At the DFT-HSE06 level, LiCu$_{3}$ [Pm-3m] shows a shear modulus (Hill average) of 34.47 GPa, a Young's modulus (Hill average) of 90.94 GPa, an elastic constant C11 of 107.5 GPa, an elastic constant C12 of 71.82 GPa, an elastic constant C44 of 53.47 GPa and a Poisson's ratio (Hill average) of 0.319.

At the DFT-PBEsol level, Ru$_{3}$PtAl$_{4}$ [R-3m] (-0.75% biaxial strain parallel to (0001)) shows a density of states within about 0.2 eV of the Fermi level of 0.389 states/eV per atom, an energy relative to the unstrained cell of 2.131 meV/atom and a mean in-plane stress, positive in tension of -3.333 GPa.

At the M11 level, β-silver bismuth selenide (at 6 GPa) shows a calculated band gap of 4.7 eV. Experiment gives AgBiSe2 (P-3m1) at ambient pressure a band gap of 0.6 eV (at an unstated temperature).

According to DFT-HSE06, Ca2ZnTe3 [Immm] has a calculated smallest direct gap of 1.629 eV and a hole mass (harmonic mean over directions) of 0.304 m_e.